a-InGaZnO (In:Ga:Zn = 10:1:1), Zn atom (neighbours O at 1.87, 1.91, 1.96 and 2.12 Å; nearest metal In at 3.01 Å; 2.76 Å from the defect) at interstitial H (charge +1; as a hydroxyl; nearest metals In at 2.5 Å, In at 2.6 Å, Zn at 2.8 Å, In at 3.1 Å and Ga at 3.3 Å) by r2SCAN ΔSCF (remark: not checked against measurements; a learned potential made the glass; without the cell's charged background, about 0.2 eV higher per unit of positive charge) -> core-level Zn 2p binding-energy shift (relative to its element's mean in the defect-free film) 0.35 eV
(100)-oriented orthorhombic Hf0.5Zr0.5O2 on amorphous Al2O3, Al atom (bonded to 6 O at 1.92 to 2.01 Å; 1.0 Å into the amorphous Al2O3 from the interface) in a stack by HSE06 (remark: one small model of the interface; the alloy is an ordered stand-in) -> intrinsic-atomic-orbital (IAO) charge of Al (ground state) 1.24 e
dissociative (e,2e) reaction of gas-phase AlCl(OSiH3) leading to neutral Al(OSiH3) and the Cl⁺ ion by r2SCAN-D4//ωB97X-D3(BJ) (remark: not checked against measurements) -> thermochemical threshold energy at 0 K 16.31 eV
gas-phase dissociative ionization e⁻ + BEt2Cl → BEtCl⁺ + C2H5 + 2 e⁻ by r2SCAN-D4//ωB97X-D3(BJ) (remark: not checked against measurements) -> thermochemical threshold energy at 0 K 10.64 eV
B-segregated Mo(110)/wz-AlN(000-1) coincidence interface, N-terminated, interfacial solute density of one atom per 0.84 nm², 6:5 surface cells in coincidence at 19.5°, AlN side strained by 1.4% and -0.6% by r2SCAN (remark: this method missed its lab check; an idealized interface, with no sites tried inside the AlN) -> Rice-Wang change in the work of separation per solute atom (negative if embrittling) (solute on the Mo fracture surface) 0.07 eV, change in the work of separation per area (solute on the Mo fracture surface) 0.01 J/m²
amorphous InGaZnO4 with a low mass density of 5.53 g cm⁻³, O atom (bonded to 2 In, 1 Ga and 1 Zn at 1.91 to 2.42 Å), non-defective cell, melt-quench realization 7 by LAK on r2SCAN geometries (remark: such values missed their lab check; a learned potential made the glass; the sign means little, as η is near 1) -> quadrupole coupling C_Q of ¹⁷O -2.63 MHz
free pair of neutral iron and iodine atoms, ΔE = E_pair − ΣE_atom, lowest electronic state identified by scalar-relativistic Hartree-Fock (remark: not checked against measurements) -> interaction energy (2.2 Å apart) -0.919 eV
Ge dangling bond bonded to two Si atoms and one Ge atom near the interface between SiO2 and fully relaxed Si0.5Ge0.5(001), 0.9 Å into the Si0.5Ge0.5 from interface 1, total charge 0, reaction: Ge• + H2O → Ge-OH + H by HISS (remark: one path at one site in one model; the released atom ends up bonded, not free; not checked against measurements) -> energy of the initial state relative to the neutral dangling bond alone and H2O in the gas -0.03 eV, energy of the transition state relative to the neutral dangling bond alone and H2O in the gas 1.20 eV
bare Mo(110), HfCl4 adsorbed on a full inhibitor layer of pyridine (bound by pyridine → C5H4N* + ½ H2; 4.6 per nm²), less one molecule per cell,, 1.54 nm² cell by transition-state theory on optB88-vdW//r2SCAN+rVV10 (remark: not checked against measurements; the inhibitors move aside, over an unknown barrier; with estimated vibrations) -> Arrhenius activation energy of molecular desorption (250 °C) 1.23 eV, log10 of the rate constant of molecular desorption in s⁻¹ (150 °C) 2.5, log10 of the rate constant of molecular desorption in s⁻¹ (250 °C) 5.3, log10 of the rate constant of molecular desorption in s⁻¹ (350 °C) 7.2
LuRu in #221 by RPBE -> lattice constant a 3.371 Å [experiment: a = 3.329 Å (diffraction)]
H2PO4⁻-mediated Ta–O bond scission in the Ta2O5 model cluster TaO(OH)2-OTaO(OH)2 in water, 3 additional explicit water molecules, 1 M etchant, pathway in which the metal first binds the incoming group by PBE0-D3(BJ)/SMD//B3LYP-D4 (remark: this method missed its lab check; includes the metal's uptake of water; the metal may hold too few waters; forms with a further bridge, which can be much lower, were left out) -> Gibbs energy of the reactant complex relative to the separated reactants (25 °C) -48.2 kJ/mol, Gibbs energy of the first transition state relative to the separated reactants (Ta-O forms, 25 °C) -27.4 kJ/mol, Gibbs energy of the first intermediate relative to the separated reactants (with the bond whole and a new group other than water on the metal, 25 °C) -83.0 kJ/mol, Gibbs energy of the second transition state relative to the separated reactants (H transfer, 25 °C) -51.3 kJ/mol, Gibbs energy of the second intermediate relative to the separated reactants (with the bond whole and a new group other than water on the metal, 25 °C) -60.0 kJ/mol, Gibbs energy of the product complex relative to the separated reactants (25 °C) -37.6 kJ/mol
Ag (elemental silver) in #225, exchange of a solute Sn atom with a neighboring Ag vacancy, jump distance 2.9 Å, fractional displacement (0, 0.5, 0.5) by r2SCAN (remark: not checked against measurements) -> energy barrier 0.46 eV